DFT results

ordered Sn0.4Si0.1Ge0.5 in Cm by r2SCAN+SOC => theoretical electronic band gap 0.00 eV
YCuOS in P4/nmm, on the lattice of YCuOSe by CAM-B3LYP => theoretical smallest direct gap 5.502 eV
LiLu2TaO6 in P2_1/c by MACE-MPA-0 (machine-learned potential) => incompressibility 98 GPa
Se2I in C2/m by PET-MAD-S 1.6+D3(BJ) (machine-learned potential) => minimum optical phonon frequency ω_min at the Γ point (imaginary modes negative) -49.71 cm^-1
ordered CaMgAu2Al0.5Ga0.5 in C222, -1.5% biaxial strain in the (010) plane by DFT (PBEsol) (remark: without LO-TO splitting) => ω_max(Γ) 335 cm^-1
MgSn in Pm-3m by DFT (r2SCAN) (remark: doubtful) => ⟨v_F⟩ 13.94 10⁵ m/s
Ba2BiNbO6 in C2/m, +1.6% uniaxial strain along [001] by G0W0+BSE => n_BSE(589 nm) 2.597
TiRhPtAu in Pmmm by DFT (PBEsol) => Θ_D (elastic) 369.5 K
Ca3Al in Pm-3m by DFT (LDA) => incompressibility 27 GPa
ScRhNi2 in P4/mmm, on the lattice of ScRhPt2 by PBEsol+SOC => D(E) averaged from about 0.2 eV below to about 0.2 eV above E_F 1.222 states/eV per atom, largest single-site spin moment (m_max) 0.423 μB, largest absolute orbital contribution to an atom's magnetic moment 0.041 μB
ordered Mg0.4Zn0.6S0.2Se0.8 in R3m, -1.6% biaxial strain in the (10-10) plane by LDA+U => theoretical electronic band gap 1.56 eV
ordered InP0.6As0.4 in I-4m2 by DFT (PBEsol) => mean atomic volume 26.5 Å³ per atom
HfTeSe in C2/m, at 2 GPa by rVV10 => mean atomic volume 27.2 Å³ per atom
LuInV2O8 in I-4m2 by PET-MAD-S 1.6 (machine-learned potential) => highest zone-center phonon frequency of the computed cell 925.0 cm^-1
wolframite NiWO4, +3% biaxial strain in the (100) plane by DFT (PBEsol) (remark: not the ground state) => mean atomic volume 10.7 Å³ per atom [lab value: unstrained NiWO4 (P2/c): volume 10.65 Å³/atom (diffraction)]
B20 NiSi in P2_13, +2.4% uniaxial strain along [001] by PET-MAD-S 1.6 (machine-learned potential) => minimum optical phonon frequency ω_min at the Γ point (imaginary modes negative) 94.26 cm^-1